DFT results

hybrid DFT (HSE06) predicts that NiAs-type IrSn (P63/mmc) (+1.5% biaxial strain in the (11-20) plane, other dimensions held) has a computed band gap of 0.00 eV.
DFT (r2SCAN) gives Co7Nb2 (C2/m, No. 12) (remark: doubtful) an average DOS within approximately ±0.2 eV of the Fermi level of 1.007 states/eV per atom, a spin polarization near EF of -45.02 % and a largest on-site spin moment of 1.789 μB.
hybrid DFT (HSE06) predicts that Br6GaW (F-43m, No. 216) has a formation energy of -0.49 eV atom⁻¹.
DFT (r2SCAN) predicts that Al3Ta2 (C2/m, No. 12) has a unit-cell edge length a of 9.377 angstrom, a b of 3.676 angstrom, a c of 6.466 angstrom, a volumetric mass density of 8.965 g/cm³, an average distance from each atom to its closest neighbor of 2.727 angstrom and a conventional unit cell angle β of 132.6 degrees.
PET-OMat-S (machine-learned potential) gives Br4ClInRb2 (I4mm, No. 107) a formation energy of -1.52 eV atom⁻¹.
PET-MAD-S 1.6 (machine-learned potential) predicts that Al4As3N2Sb (I-4m2, No. 119) has a formation energy of -0.44 eV atom⁻¹.
hybrid DFT (HSE06) gives C2MoTa (P-6m2, No. 187) a formation energy of -0.22 eV atom⁻¹.
DFT (LDA) gives Sb3SeS (Cmcm) (remark: doubtful: it includes the strain energy of another functional's geometry) a formation energy of 0.06 eV atom⁻¹.
N12 gives C2N2Ti5W3 (C2, No. 5) an average DOS within approximately ±0.4 eV of the Fermi level of 0.627 states/eV per atom.
TM gives LaLuP2 (R-3m, No. 166) (P2/m order with 50% unlike pairs) (remark: doubtful: it includes the strain energy of another functional's geometry) an energy relative to the R-3m ordering of -0.020 meV per atom.
DFT-PBEsol gives Al2BiLaO6 (P4/mmm, No. 123) a V/N of 10.7 Å³ per atom.
AM05 gives Pd2Si (P63/mmc) a V/N of 13.7 Å³ per atom. In experiments on Pd2Si (P-62m), the volume is 13.94 Å³/atom (diffraction).
DFT (LDA) predicts that rock-salt PSc (remark: without LO-TO splitting) has a maximum zone-center phonon frequency (no LO-TO splitting) of 333 cm-1.
r2SCAN-L gives Pd12TaTiV2 (I4/mmm, No. 139) a magnetic moment per atom of 0.23 μB/atom.
DFT-PBEsol predicts that BaRh3Zn2 (P6/mmm, No. 191) (-1.2% biaxial strain in the (0001) plane) (remark: doubtful: the average over energy may be far from the value at the Fermi level itself, and can even change the other way) has an average DOS within approximately ±0.2 eV of the Fermi level of 1.148 states/eV per atom.
DFT-PBEsol gives Ag2Mn2NiO6 (R3, No. 146) (at 4 GPa) an electron band mass of 1.34 m0.
TASK predicts that C8H18N2Te4 (C2/m, No. 12) (at 1 GPa) has an electron band mass of 1.49 m0.
DFT (LDA) predicts that FeHf3Ir2 (P4/mmm, No. 123) (-1.2% biaxial strain in the (001) plane) has a spin polarization near EF of 9.53 % and a largest on-site spin moment of 0.923 μB.
DFT (r2SCAN) gives Pd4RhZn5 (P4/mmm, No. 123) a computed band gap of 0.00 eV.
DFT-PBEsol gives LiNaS4Ta2 (P-3m1, No. 164) a reciprocal of the direction-averaged inverse hole effective mass of 0.616 m0, a modulus of rigidity (Hill average) of 59.99 GPa, a VRH-averaged elastic modulus E of 147.2 GPa, an elastic constant C11 of 199.6 GPa and an elastic constant C12 of 52.66 GPa.
DFT-PBEsol gives BaCoCu2 (R-3m) a formation energy of 0.19 eV atom⁻¹.
DFT (r2SCAN) predicts that cubic double perovskite Ba2O6WZn has a V/N of 13.5 Å³ per atom. Experimentally, it has a volume of 13.37 Å³/atom (diffraction).
DFT (LDA) predicts that Ti5SSe8Te (P3m1) has a computed band gap of 0.00 eV.
LDA+U predicts that F6In2V (C2/m, No. 12) (spins ferromagnetic) has a magnetic moment per atom of 0.11 μB/atom.
DFT-PBEsol gives Al2GaIn2N5 (I-4m2, No. 119) a speed of sound (shear waves, polycrystal) of 3.795 km/s and a Debye temperature from elastic constants of 543.4 K.
MACE-MPA-0+D3(BJ) (machine-learned potential) gives Au2Ca3Mg2P4 (P-3m1, No. 164) (remark: without LO-TO splitting) a maximum zone-center phonon frequency (no LO-TO splitting) of 315 cm-1.
DFT (r2SCAN) predicts that Co2Ni3Ru2 (Cmmm, No. 65) has an average DOS within approximately ±0.2 eV of the Fermi level of 0.903 states/eV per atom, a spin polarization near EF of -10.97 % and a largest on-site spin moment of 2.091 μB.
hybrid DFT (HSE06) predicts that Sc6TeO12 (R-3) (at 8 GPa) has an energy at which optical absorption first reaches 10 per micrometre of 6.675 eV, a reflectance at 589 nm of 10.50 %, a real part of the complex refractive index at 589 nm of 1.959, an extinction coefficient k at 589 nm of 0.000, a real part of the complex refractive index at 193 nm of 2.455 and an extinction coefficient k at 193 nm of 0.093.
TPSS predicts that Pb2SnTe4Zn (P4/mmm, No. 123) (at 4 GPa) has an average DOS within approximately ±0.2 eV of the Fermi level of 0.208 states/eV per atom.
DFT-PBEsol gives C5Si2TaTi2 (P3m1, No. 156) a formation energy of -0.03 eV atom⁻¹.
MACE-MPA-0 (machine-learned potential) gives CdHg2MgSe4 (P3m1, No. 156) a formation energy of -0.58 eV atom⁻¹.
PET-OMat-S (machine-learned potential) predicts that Co10Pd5Rh (C222, No. 21) has a bulk elastic modulus of 150 GPa.